- Cd5Te3Se2 in R3m: rev-vdW-DF2 volume 32.7 Å3/atom
- rock-salt TlBr in Fm-3m: HSE06 theoretical min. direct gap 2.71 eV [experiment: TlBr (Pm-3m): smallest direct gap 3.05 eV (optical)]